First-principles data

[r2SCAN] CoNiCuAl3 (P3m1, no. 156), -0.8% biaxial strain parallel to (11-20): average volume per atom = 11.8 Å3/atom
[PBEsol] TlNaTeBr4Cl2 (C2, no. 5): average volume per atom = 34.0 Å3/atom
[PET-MAD-S 1.6+D3(BJ) (machine-learned potential)] Sc2InN3 (P-3m1, no. 164), pressurized to 8 GPa: average volume per atom = 11.1 Å3/atom
[r2SCAN] molybdenum dinitride (P-6m2, no. 187), pressurized to 16 GPa: average volume per atom = 9.1 Å3/atom
[r2SCAN] Ca6InGaO2 (Fm-3m, no. 225), pressurized to 2 GPa: average volume per atom = 21.6 Å3/atom
[r2SCAN] In2GaTe2Se (P-3m1, no. 164): average volume per atom = 26.8 Å3/atom
[HSE06+D3] AsSCl (P21/m): average volume per atom = 24.2 Å3/atom
[PET-OMat-S (machine-learned potential)] TaW (Cmme, no. 67): average volume per atom = 17.1 Å3/atom
[HSE06] La2AgGa3 (P3m1): average volume per atom = 24.1 Å3/atom
[PBEsol] indium tantalate (Cmmm, no. 65): average volume per atom = 12.4 Å3/atom; vs experimental value: InTaO4 (P2/c): volume 11.98 Å³/atom (diffraction)
[PET-MAD-S 1.6 (machine-learned potential)] Li2SnN2 (P-3m1, no. 164): average volume per atom = 9.9 Å3/atom
[r2SCAN+D3(BJ)] zirconium ditelluride (R-3m, no. 166): average volume per atom = 31.4 Å3/atom
[HSE06] SrTa2S4O2 (C2): average volume per atom = 20.7 Å3/atom
[MACE-MPA-0+D3(BJ) (machine-learned potential)] titanium nitride bromide (R-3m, no. 166), uniaxial strain ε = -2% along [11-20]: average volume per atom = 16.7 Å3/atom; vs experimental value: unstrained TiNBr (Pmmn): volume 18.26 Å³/atom (diffraction)
[LDA] Pt2CuAl (I4/mmm, no. 139): average volume per atom = 13.4 Å3/atom
[PET-OMAD-S (machine-learned potential)] Zr3C2 (R3m, no. 160): average volume per atom = 15.4 Å3/atom